First-principles data

Q: What does SevenNet-0 (machine-learned potential) give for Ba2TiVS6 (space group P-3m1, #164) ((0001)-plane biaxial strain: +2%)?
A: The strain energy is 4.327 meV per atom and the average of the two in-plane principal stresses (tension taken as positive) is 1.434 GPa.

Task: estimate the DFT (PBEsol) result for lonsdaleite (C) (space group P63/mmc) (-1% biaxial strain in the (0001) plane).
Answer: unit-cell parameter a 2.473 angstrom, c-axis length 4.161 angstrom, density ρ 3.620 g/cm^3, average nearest-neighbor distance 1.521 angstrom, minimum first-shell coordination distance d_min of C 1.521 angstrom and distance from C to its farthest first-shell neighbor 1.556 angstrom
Measurements on unstrained C (P63/mmc) find a = 2.518, c = 4.183 Å (polycrystal, XRD Rietveld refinement). Measurements on unstrained C (hexagonal diamond (lonsdaleite, 2H), P63/mmc) find a density of 3.52 g/cm³ (theoretical density from lattice constants).

Q: What does PBE+U give for Ba2FeSn2O7 (space group P-421m)?
A: The unit-cell parameter a is 8.842 angstrom and the c-axis length is 5.847 angstrom.

Q: What does MACE-MPA-0 (machine-learned potential) give for MnFePtPd9 (space group P3m1)?
A: The elastic constant C44 is 53.35 GPa.

Task: estimate the DFT (PBEsol) result for ordered Sn0.25Si0.75O2 (space group C2, #5).
Answer: volume 15.6 Å³ per atom

Q: What does MACE-MPA-0 (machine-learned potential) give for ordered Sc0.5Al0.5N (space group R-3m, #166)?
A: The VRH shear modulus G is 135.7 GPa, the Young's modulus (Voigt–Reuss–Hill average) is 336.2 GPa, the elastic constant C11 is 427.6 GPa, the elastic constant C12 is 137.7 GPa, the elastic constant C13 is 82.76 GPa and the elastic constant C33 is 469.8 GPa.

Task: estimate the GFN1-xTB (tight binding) result for W2S3Se (space group Cm).
Answer: volume 17.3 Å³ per atom

Q: What does DFT (PBE) give for PdAg5Sn2 (space group Pmm2)?
A: The DOS within ~0.2 eV of EF is 0.295 states/eV per atom.

Q: What does r2SCAN meta-GGA give for TiAl2 (space group Cmmm, #65) (+1.8% shear deformation between [010] and [100])?
A: The DOS within ~0.2 eV of EF is 0.394 states/eV per atom, the strain energy is 1.378 meV per atom and the σ_shear is 1.599 GPa.

Task: estimate the DFT (PBEsol) result for Ca3Cu2O4Cl2 (space group I4/mmm) (+2.4% uniaxial strain along [001]).
Answer: DOS within ~0.4 eV of EF 0.140 states/eV per atom, strain energy 1.133 meV per atom and uniaxial stress (tension positive) 0.932 GPa

Task: estimate the DFT (PBE) result for ordered V3Ge0.5Si0.5 (space group Pm-3, #200) (+2.4% strain along [001], no Poisson relaxation).
Answer: average nearest-neighbor distance 2.406 angstrom, minimum first-shell coordination distance d_min of Si 2.640 angstrom and distance from Si to its farthest first-shell neighbor 2.673 angstrom

Task: estimate the GW (G0W0 from PBEsol) result for cubic BaZrO3 (space group Pm-3m).
Answer: calculated bandgap 4.68 eV
Experimentally, it has a band gap of 5.3 eV (cubic perovskite).

Q: What does r²SCAN+rVV10 give for Ga2Al2N3As (space group P3m1, #156)?
A: The calculated bandgap is 0.00 eV.

Task: estimate the DFT-LDA result for WNbO4 (space group Cmmm, #65) (under uniaxial strain of -0.5% in the [010] direction).
Answer: volume 11.1 Å³ per atom

Q: What does rigid-ion Morse (force field) give for CoCaCr4O8 (space group F-43m, #216) (remark: not the ground state; without LO-TO splitting)?
A: The ω_max(Γ) is 932 cm-1.

Q: What does PET-OMat-S (machine-learned potential) give for β-HGaO2 (space group Pmn21) (+2% biaxial strain in the (001) plane, other dimensions held)?
A: The strain energy is 6.593 meV per atom and the average of the two in-plane principal stresses (tension taken as positive) is 6.052 GPa.

Task: estimate the SevenNet-0+D3(BJ) (machine-learned potential) result for ordered Ge0.25Si0.75O2 (space group C2, #5).
Answer: volume 14.0 Å³ per atom

Q: What does DFT (PBEsol) give for BeLa3PS4 (space group P-43m)?
A: The volume is 24.9 Å³ per atom.

Q: What does r2SCAN meta-GGA give for AlBN2 (space group R3m, #160) ((0001)-plane biaxial strain: +2%)?
A: The unit-cell parameter a is 2.909 angstrom, the c-axis length is 13.89 angstrom, the density ρ is 3.220 g/cm^3, the average nearest-neighbor distance is 1.655 angstrom, the minimum first-shell coordination distance d_min of Al is 1.821 angstrom and the distance from Al to its farthest first-shell neighbor is 1.872 angstrom.

Task: estimate the MACE-MPA-0 (machine-learned potential) result for ordered In0.75Ga0.25P (space group Amm2, #38) (remark: without LO-TO splitting).
Answer: ω_max(Γ) 333 cm-1

Q: What does DFT (PBE) give for hexagonal chromium monotelluride (remark: not the ground state)?
A: The net magnetization is 0.00 μ_B/atom.
Experimentally, it has a saturation moment per atom of 1.2 μB (hexagonal pyrrhotite structure, 0 K).

Task: estimate the DFT (PBE) result for SiSbAsO7 (space group P6_3, #173) (pressure: 10 GPa).
Answer: calculated bandgap 2.27 eV

Q: What does HSE03 give for GeBi3SbSe7 (space group P3m1, #156) (remark: doubtful: the step to a band edge, which was taken from another method's bands, may not hold here)?
A: The calculated direct band gap is 0.403 eV.

Q: What does DFT (PBE) give for AgInMo2O8 (silver indium molybdate) (space group I-4, #82)?
A: The volume is 12.7 Å³ per atom.